DFT results

zinc-blende indium monophosphide [F-43m], (110)-oriented surface, 12.5 Å thick film
functional: DFT-PBEsol
electron affinity: 4.12 eV
measured: electron affinity = 4.4 eV ((110) face, derived from the photoelectric threshold)